Computed values

monoclinic Ca1 La1 Nb1 O6 Sr1 in Pc, monoclinic
functional: r2SCAN
shear modulus: 66 GPa
Young's modulus: 170 GPa

tetragonal Al1 Ge2 Mo5 in I4/mcm, tetragonal
functional: r2SCAN
shear modulus: 113 GPa
Young's modulus: 289 GPa

cubic Ca1 Pd3 in Pm-3m, cubic
functional: r2SCAN
shear modulus: 36 GPa
Young's modulus: 97 GPa

gupeiite (Fe3Si)
functional: r2SCAN
shear modulus: 49 GPa
Young's modulus: 136 GPa
measured: shear modulus = 88 GPa (experimental value quoted from Rausch and Kayser), Young's modulus = 203.07 GPa

hexagonal Ag1 P1 Sr1 in P63/mmc, hexagonal
functional: r2SCAN
shear modulus: 39 GPa
Young's modulus: 98 GPa

monoclinic Ba1 Ga1 N1 in C2/m, monoclinic
functional: r2SCAN
shear modulus: 29 GPa
Young's modulus: 73 GPa

hexagonal Cu9 Dy1 Mg2 in P63/mmc, hexagonal
functional: r2SCAN
shear modulus: 47 GPa
Young's modulus: 125 GPa

güggenite (Cu2MgO3)
functional: r²SCAN+rVV10
shear modulus: 68 GPa
Young's modulus: 172 GPa

rhombohedral As3 Cd4 K1 in R-3m, rhombohedral
functional: r2SCAN
shear modulus: 21 GPa
Young's modulus: 54 GPa

InAlBi2 in I-42d
functional: r²SCAN+rVV10
shear modulus: 21 GPa
Young's modulus: 54 GPa

gamma-Ni2SiO4
functional: r2SCAN
shear modulus: 107 GPa
Young's modulus: 277 GPa
measured: shear modulus = 106 GPa (spinel, single crystal, 298 K)

cubic Ag1 S2 in Pa-3, cubic
functional: r²SCAN+rVV10
shear modulus: 23 GPa
Young's modulus: 62 GPa

Ag2ZnIn2S5 in Cm
functional: r²SCAN+rVV10
shear modulus: 17 GPa
Young's modulus: 47 GPa

hexagonal Lu3 Th1 in P63/mmc, hexagonal
functional: r2SCAN
shear modulus: 30 GPa
Young's modulus: 75 GPa

triclinic Mo1 O40 Sn3 Ti16 in P1, triclinic
functional: r2SCAN
shear modulus: 100 GPa
Young's modulus: 256 GPa

Ag9GaSe6 in P213
functional: r2SCAN
shear modulus: 12 GPa
Young's modulus: 35 GPa

tetragonal Ge3 Sn1 in P-4m2, tetragonal
functional: r²SCAN+rVV10
shear modulus: 42 GPa
Young's modulus: 104 GPa

tetragonal Co3 Mn5 in P4/mmm, tetragonal
functional: r2SCAN
shear modulus: 91 GPa
Young's modulus: 223 GPa

tetragonal Ag1 Ba1 F1 S1 in P4/nmm, tetragonal
functional: r²SCAN+rVV10
shear modulus: 28 GPa
Young's modulus: 74 GPa

tetragonal Bi1 Ga2 S4 in P4/nnc, tetragonal
functional: r2SCAN
shear modulus: 20 GPa
Young's modulus: 47 GPa

K5CuSb2 in R-3m
functional: r²SCAN+rVV10
shear modulus: 6 GPa
Young's modulus: 16 GPa

tetragonal C1 Ti1 V1 in I-42d, tetragonal
functional: r2SCAN
shear modulus: 113 GPa
Young's modulus: 288 GPa

Fe2Zn11 in I-43m
functional: r2SCAN
shear modulus: 52 GPa
Young's modulus: 134 GPa

orthorhombic Ag1 As1 Pt1 S2 in Cmc21, orthorhombic
functional: r2SCAN
shear modulus: 25 GPa
Young's modulus: 68 GPa

NdVGe3 in P63/mmc
functional: r2SCAN
shear modulus: 65 GPa
Young's modulus: 159 GPa

antiperovskite Pr3SnN
functional: r2SCAN
shear modulus: 51 GPa
Young's modulus: 127 GPa

triclinic F48 Ga7 In1 Ti8 in P-1, triclinic
functional: r²SCAN+U
shear modulus: 29 GPa
Young's modulus: 65 GPa

Y4In2O9 in P21/c
functional: r2SCAN
shear modulus: 50 GPa
Young's modulus: 126 GPa

K3GaV2O8 in P-3m1
functional: r²SCAN+rVV10
shear modulus: 40 GPa
Young's modulus: 99 GPa

cubic Rh7 Sn1 in Fm-3m, cubic
functional: r2SCAN
shear modulus: 128 GPa
Young's modulus: 327 GPa

LiSr2NH2 in Pnma
functional: r2SCAN
shear modulus: 22 GPa
Young's modulus: 54 GPa

epsilon1-Cu3Ge
functional: PBEsol
shear modulus: 52 GPa
Young's modulus: 140 GPa